DFT results

Calculations on Pb2NiWO6 [Fm-3m, no. 225] with mBJ yield a net magnetic moment of 0.20 μB/atom.
In the lab, LaOF (P4/nmm) shows a volume of 16.32 Å³/atom (diffraction). With BLYP, we obtain for tetragonal LaOF a volume of 16.9 Å³/atom.
With AM05, we obtain for NaNF6 [Fm-3m, no. 225] a calculated band gap of 1.56 eV.
Calculations on a two-dimensional crystal of ReSSe with DFT-LDA yield a density of states within about 0.2 eV of the Fermi level of 0.528 states/eV per atom.
With WC, we obtain for L10 FePd (without spin polarization) a density of states within about 0.4 eV of the Fermi level of 2.204 states/eV per atom.
Calculations on MgGeO2 [Cmc21, no. 36] with SevenNet-l3i5 (machine-learned potential) yield a formation energy of -1.69 eV/atom.
In experiments on unstrained BiCuSeO (ZrCuSiAs type, P4/nmm), the band gap is 0.8 eV. Calculations on BiCuSeO [P4/nmm, no. 129] (-3% biaxial strain parallel to (110)) with HSE06 hybrid DFT yield a calculated band gap of 1.19 eV.
Experiment gives NbTe2 (C2/m) a volume of 26.20 Å³/atom (diffraction). Calculations on 1T-NbTe2 [P-3m1] with PBE+D3(BJ) yield a volume of 25.1 Å³/atom.
Calculations on SnSiO4 [Cmmm, no. 65] (+4.5% shear deformation between [001] and [010]) with DFT-LDA yield a calculated smallest direct gap of 2.389 eV.
With DFT (PBEsol), we obtain for TaV4N5 [R-3m] (at 8 GPa) a lattice constant a of 2.909 Å, a lattice constant c of 35.63 Å, a density of 8.674 g/cm³ and a mean distance to the nearest neighbour of 2.045 Å.
With DFT-LDA, we obtain for ZrTiCl8 [P2] (+1% biaxial strain in the (001) plane) (remark: doubtful) a hole mass (harmonic mean over directions) of 1.817 m_e.
Calculations on Ti4VN5 [R-3m, no. 166] (+0.75% biaxial strain parallel to (11-20)) with r2SCAN meta-GGA yield a density of states within about 0.2 eV of the Fermi level of 0.462 states/eV per atom, an energy relative to the unstrained cell of 1.861 meV/atom and a mean in-plane stress, positive in tension of 4.567 GPa.
With PBE+D3(BJ), we obtain for W3MoSe8 [Pmm2] (+1.2% uniaxial strain along [010]) (remark: doubtful) a mean electron effective mass of 0.75 m_e.
Calculations on NbOsCo3Cu3 [P-4m2, no. 115] with SevenNet-l3i5 (machine-learned potential) yield a lowest optical phonon at the zone centre (negative if imaginary) of 63.79 cm⁻¹.
With PET-OMAD-S (machine-learned potential), we obtain for SiGe [Imm2, no. 44] a shear modulus (Hill average) of 36.14 GPa, a Young's modulus (Hill average) of 92.69 GPa, a Poisson's ratio (Hill average) of 0.282, a Vickers hardness (empirical estimate) of 5.458 GPa, a longitudinal speed of sound in a polycrystal of 5.654 km/s and a transverse speed of sound in a polycrystal of 3.115 km/s.
With DFT (PBE), we obtain for BaNbMnSb2 [I-4m2, no. 119] (constrained to the BaNbMnAs2 lattice) a calculated band gap of 0.00 eV.
With DFT (PBEsol), we obtain for TaNbCN [Pmm2] a calculated band gap of 0.00 eV.
With DFT (PBEsol), we obtain for a two-dimensional crystal of InGaO2 a mean distance to the nearest neighbour of 2.026 Å, a height between the outermost atoms of 4.223 Å, a lattice constant a of 3.227 Å and a mean distance from the O site to its 3 nearest neighbours of 2.026 Å.
With r2SCAN meta-GGA, we obtain for Ni [Fm-3m] (no spin) (remark: doubtful: it includes the strain energy of another functional's geometry) an energy relative to the ferromagnetic start of 112.6 meV per Ni atom.
Calculations on MnNiF4 [Cmmm, no. 65] with DFT (PBEsol) (remark: not the ground state) yield a largest spin moment on one atom of 4.144 μB.
In the lab, InN (P63mc) shows a band gap of 0.7 eV (photoluminescence). With HSE06 hybrid DFT, we obtain for wurtzite InN [P63mc, no. 186] a calculated band gap of 0.59 eV.
With SevenNet-0 (machine-learned potential), we obtain for Mg4Ta2Se9 [P-3c1, no. 165] an elastic constant C44 of 10.49 GPa, a Poisson's ratio (Hill average) of 0.370, a longitudinal speed of sound in a polycrystal of 3.568 km/s, a transverse speed of sound in a polycrystal of 1.620 km/s and an elastic Debye temperature of 189.8 K.
With DFT (PBEsol), we obtain for Ti3CoSi4 [Pm, no. 6] a volume of 13.7 Å³/atom.
With EAM (force field), we obtain for Fe2Pt3Ni3 [P4mm, no. 99] (+1% biaxial strain parallel to (001)) a volume of 12.2 Å³/atom.
In the lab, SrHfO3 (Pnma) shows a formation enthalpy of -1784 kJ/mol (298 K, Kubaschewski's thermochemical tables). Calculations on SrHfO3 [Imma, no. 74] with vdW-DF-cx (remark: doubtful: it includes the strain energy of another functional's geometry) yield a formation energy of -3.65 eV/atom.
In experiments on unstrained CsGaS2 (C2/c), the volume is 30.83 Å³/atom (diffraction). Calculations on CsGaS2-mC16 (-1.2% biaxial strain parallel to (001)) with RPBE yield a volume of 35.8 Å³/atom.
Calculations on ScGe2BiO6 [Amm2, no. 38] with DFT (PBEsol) yield a volume of 14.4 Å³/atom.
With DFT (PBEsol), we obtain for SrHfC3N6 [R3, no. 146] (+0.75% shear deformation between [0001] and [1-100]) a mean distance to the nearest neighbour of 1.435 Å, a shortest distance from N to its first shell of neighbours of 1.226 Å and a longest distance from N to its first shell of neighbours of 1.232 Å.
With HSE06@PBE, we obtain for HfZrGe2S8 [P2] a calculated band gap of 2.12 eV.
In experiments on NbN (Fm-3m), the bulk modulus is 292 GPa (single crystal, from measured single-crystal elastic constants). With DFT (PBEsol), we obtain for NbN [Fm-3m] a bulk modulus of 336 GPa.
Calculations on WTiSi2 [Pmc21] with SevenNet-0 (machine-learned potential) yield a bulk modulus of 197 GPa.
With DFT (PBE), we obtain for a two-dimensional crystal of Al2BN3 (+2% equibiaxial in-plane strain) an energy relative to the unstrained cell of 20.68 meV/atom and a mean in-plane stress, positive in tension of 4.449 N/m.